Compound	Space group	Theory	Result	lab value
monoclinic InSbTe₃	P2₁/m	r2SCAN	D_calc 5.903 g cm⁻³; average nearest-neighbour interatomic distance 2.932 angstrom; a 7.605 angstrom; b-axis length 4.230 angstrom; cell parameter along the c axis 10.97 angstrom; cell angle beta (conventional cell) 99.24 deg	-
Pt5Cd	P4/mmm	r2SCAN	D_calc 19.04 g cm⁻³; average nearest-neighbour interatomic distance 2.792 angstrom; a 2.816 angstrom; cell parameter along the c axis 11.96 angstrom; average distance from the Cd site to its 12 nearest neighbors 2.855 angstrom	-
orthorhombic ordered PtSe₀.₅S₀.₅	Fmmm	r2SCAN	D_calc 10.33 g cm⁻³; average nearest-neighbour interatomic distance 2.365 angstrom; a 7.160 angstrom; b-axis length 7.163 angstrom; cell parameter along the c axis 12.56 angstrom; mean S–neighbor distance (4 nearest neighbors) 2.355 angstrom	-
monoclinic HfO₂	-	r2SCAN	D_calc 10.10 g cm⁻³; average nearest-neighbour interatomic distance 2.074 angstrom; a 5.114 angstrom; b-axis length 5.181 angstrom; cell parameter along the c axis 5.295 angstrom; cell angle beta (conventional cell) 99.47 deg	density = 10.108 g/cm³ (monoclinic, baddeleyite type, 298 K, X-ray density), a = 5.117, b = 5.175, c = 5.291 Å (on the paper's own axes)